Simulation summary

chalcopyrite silver aluminum selenide by GGA-PBEsol => lattice constant a 5.906 Å, c lattice constant 11.034 Å [expt.: a = 5.974 Å (powder X-ray diffraction)]
B2BaCuO5 (space group C2, #5) by r2SCAN+rVV10, with HSE06's ε∞ => static relative permittivity 7 [expt.: static permittivity 7.3 (ceramic, microwave frequency)]
Fe2Ge3 (space group P-4c2, #116) by r2SCAN+D4 => lattice constant a 5.547 Å, c lattice constant 8.982 Å [expt.: a = 5.599, c = 8.953 Å (single crystal, 298 K, single-crystal X-ray diffraction)]
3C-silicon carbide (space group F-43m, #216) by DFT-LDA => high-frequency dielectric constant 6.92 [expt.: electronic permittivity 6.48 (zincblende)]
AsNaS2 (space group P21/c, #14) by HSE06+D3 => enthalpy of formation -0.7 eV atom⁻¹
demicheleite-(I) (bismuth sulfoiodide) by r2SCAN-L => lattice constant a 8.747 Å, b-axis length 4.199 Å, c lattice constant 10.659 Å [expt.: a = 8.46, b = 4.14, c = 10.15 Å (diffraction, on the paper's own axes)]
double perovskite Cs2NaFeCl6 (space group Fm-3m) by vdW-DF3-opt2 => cell volume per atom 27 Å³ per atom [expt.: volume 27.64 Å³/atom (300 K, diffraction)]
2H-zinc sulfide by B3LYP => calculated minimum direct band gap 3.40 eV [expt.: band gap 3.91 eV (2H, 2 K, gap at Gamma)]